At the SevenNet-0 (machine-learned potential) level, Cr8Al (C2/m, #12) shows a bulk modulus K of 195 GPa. According to SevenNet-0 (machine-learned potential), Sc3Ru4Sb (R-3m, #166) has a formation enthalpy of -0.59 eV atom⁻¹. At the PET-MAD-S 1.6 (machine-learned potential) level, In4Hf2PbO12 (P1) shows a bulk modulus K of 179 GPa. At the r2SCAN+D3(BJ) level, Tl2TeS4 (C2/m, #12) shows a mass density of 5.930 g/cc, a mean nearest-neighbour distance of 2.530 Å, a lattice constant a of 12.06 Å, a unit-cell edge length b of 3.906 Å, a lattice parameter c of 9.503 Å and a conventional-cell β of 123.8 °. According to r2SCAN+D3(BJ), AgH4WNSe4 (I-4) has an average volume per atom of 18.2 Å3/atom. At the LDA level, KTlAu2I4 (I222, #23) shows an average volume per atom of 33.7 Å3/atom. At the r²SCAN level, zircon-type LuPO4 shows an average volume per atom of 11.5 Å3/atom. Experimentally, it has a volume of 11.44 Å³/atom (298 K, diffraction). At the LDA level, KZn4Bi3 (P4/mmm) shows a near-Fermi-level density of states (DOS, window half-width ≈ 0.2 eV) of 0.175 states/eV per atom. According to MS-PBEl, SrAuGa6 (P4/mmm) has a near-Fermi-level density of states (DOS, window half-width ≈ 0.2 eV) of 0.272 states/eV per atom. According to vdW-DF2, ZrNb2Mn (P4/mmm) (+4.5% uniaxial strain along [110], other dimensions held) has a near-Fermi-level density of states (DOS, window half-width ≈ 0.2 eV) of 1.072 states/eV per atom, a Fermi-surface average of vF of 3.331 10⁵ m/s, a total energy per atom referenced to zero strain of 18.81 meV/atom and a uniaxial stress σ (positive in tension) of 7.254 GPa. At the r2SCAN+rVV10 level, HfSn3S5Te3 (P3m1, #156) shows a near-Fermi-level density of states (DOS, window half-width ≈ 0.4 eV) of 0.211 states/eV per atom. According to r²SCAN, Co3Ti2Si (P-3m1, #164) has a computed band-gap energy of 0.00 eV.